Simulation summary

DFT (PBEsol) predicts that AsO5Ta [#129] has a heat of formation of -2.06 eV/atom.

rVV10 gives 4Ha-tantalum diselenide (-3% (0001) biaxial strain) a frequency of the lowest Γ-point optical mode (negative values denote imaginary frequencies) of 13.73 cm^-1.

DFT (PBEsol) gives T′-La2CuO4 [I4/mmm] (+2% biaxial strain in the (110) plane) a volume of 14.4 Å^3/atom. Measurements on unstrained La2CuO4 (Cmce) find a volume of 13.58 Å³/atom (diffraction).

r2SCAN meta-GGA predicts that As2B4BiN [#82] (remark: without LO-TO splitting) has a highest Γ-point phonon frequency of 776 cm^-1.

AM05 predicts that KTlO2 [P63/mmc] (on the lattice of KInO2) has a theoretical E_gap of 1.31 eV.

DFT (PBEsol) predicts that Mo3W4 [#160] has a volume of 15.5 Å^3/atom.

HSE12 predicts that Li3TeH [Pm-3m] has a theoretical E_g^dir of 4.832 eV.

DFT (PBEsol) gives AsB5N3P [#44] (+3% (100) biaxial strain) a frequency of the lowest Γ-point optical mode (negative values denote imaginary frequencies) of 154.1 cm^-1.